Crystal  Space group  Case  Theory  Remark  Result  measured
PtV₈  I4/mmm  -  DFT (r2SCAN)  -  bulk elastic modulus 212 GPa  -
GeInNaS₄  I4̄  -  DFT-PBEsol  -  G_VRH 7.43 GPa; isotropic Young's modulus in the Voigt–Reuss–Hill (VRH) scheme 20.01 GPa; C11 38.27 GPa; C12 14.01 GPa; C13 17.50 GPa  -
Mo₂Se₈TaW  P6̄m2  -  DFT (LDA)  -  mean density of states in a window of roughly ±0.4 eV centred on E_F 0.209 states/eV per atom  -
BaMgO₆TaY  F4̄3m  -  hybrid DFT (HSE06)  -  computed smallest direct gap 4.546 eV; hole effective mass (harmonic mean over directions) 1.133 m₀  -
CoCu  Pmma  -  DFT (LDA)  -  total magnetic moment per atom 0.8 μB/atom  -
Se₄VY  I4₁/a  -  DFT-PBEsol  -  ΔE_f -0.9 eV atom⁻¹  -
SiTa₈  I4/mmm  -  PET-OMat-S (machine-learned potential)  doubtful: the cell is unstable against strain in DFT  C44 75.38 GPa; Poisson's ratio from the Hill-averaged bulk and shear moduli 0.383  -
CoFeZn₂Zr₈  I4/mmm  -  DFT (LDA)  doubtful: it includes the strain energy of another functional's geometry  ΔE_f -0.2 eV atom⁻¹  -
Mg2SnS4  I-42m  +3.6% biaxial strain in the (100) plane, other dimensions held  DFT (r2SCAN)  -  computed E_gap 2.9 eV  unstrained Mg2SnS4 (orthorhombic, Pnma): band gap = 2.05 eV (approximate)
In2Ga2AsSb3  R-3m  -1.5% uniaxial strain along [0001]  DFT (r2SCAN)  -  atomic volume 25 Å³/atom  -
Zr3IrCoNiAl3  P-6  +3.6% biaxial strain in the (0001) plane  DFT-PBEsol  -  atomic volume 16 Å³/atom  -
Cs₃FO₄S  P4̄3m  -  MN12-SX  -  computed smallest direct gap 5.535 eV  -
At₆K₂Te  I4/m  -  OFR2  -  hole effective mass (harmonic mean over directions) 0.671 m₀  -
Au₈MgZn₂  C2/m  -  DFT (r2SCAN)  -  atomic volume 17 Å³/atom  -
Fe₂O  P3̄m1  -  DFT (r2SCAN)  -  atomic volume 10 Å³/atom  -
As4Te3  R-3m  -  TM  -  mean density of states in a window of roughly ±0.4 eV centred on E_F 0.205 states/eV per atom  -
Cu₂SnTe₃  Cmc2₁  -  PET-MAD-S 1.6 (machine-learned potential)  -  atomic volume 29 Å³/atom  -
Fe2Pt3Mn2  C2/m  -  optPBE-vdW  not the ground state  computed E_gap 0.0 eV  -
S₄Sn₃Te₄Ti  C2  -  DFT (r2SCAN)  doubtful: it includes the strain energy of another functional's geometry  ΔE_f -0.5 eV atom⁻¹  -
Co₄Ga₅Rh  P4/mmm  -1% uniaxial strain parallel to [001]  DFT (r2SCAN)  doubtful  atomic volume 12 Å³/atom  -
Ta₂W₅  C2/m  +3% isotropic strain within the (001) plane  DFT (r2SCAN)  -  mean density of states in a window of roughly ±0.2 eV centred on E_F 0.400 states/eV per atom; E_strain 42.07 meV per atom; average in-plane stress (tensile positive) 13.18 GPa  -
ClGaS  P3m1  -  N12  -  computed E_gap 2.7 eV  -
HfIr₈  I4/mmm  -  DFT (LDA)  -  computed E_gap 0.0 eV  -
MoNiSb₂  P6₃/mmc  -  LDA+SOC  -  mean density of states in a window of roughly ±0.2 eV centred on E_F 0.487 states/eV per atom  -
NbZr₈  I4/mmm  -  HISS  -  computed E_gap 0.0 eV  -
Ga3PAsSb  P3m1  P3m1 order with 25% unlike pairs  DFT (r2SCAN)  -  atomic volume 24 Å³/atom  -
Cl₄CoCu₂  I4̄2m  -  DFT (LDA)  doubtful: it includes the strain energy of another functional's geometry  ΔE_f -0.5 eV atom⁻¹  -
nevskite (bismuth monoselenide)  P3̄m1  -1.5% uniaxial strain parallel to [11̄00]  rVV10  -  atomic volume 31 Å³/atom  unstrained BiSe (Fm-3m): volume = 26.87 Å³/atom (diffraction)
GePd₇Si₆  P4/mmm  -  DFT-PBEsol  -  crystal density 8.264 g/cm3; average nearest-neighbour interatomic distance 2.594 Å; lattice parameter a 3.001 Å; c 22.01 Å; average distance from the Pd site to its first coordination shell 2.696 Å  -
LaPt2Ni  P4/mmm  -  DFT (r2SCAN)  -  Θ_D (elastic) 246.4 K  -
CrPt12  Im-3  -  DFT (r2SCAN)  not the ground state  computed E_gap 0.0 eV  -
Cu2ZnGeS3Te  P1  -  ωB97X  -  computed smallest direct gap 5.489 eV  -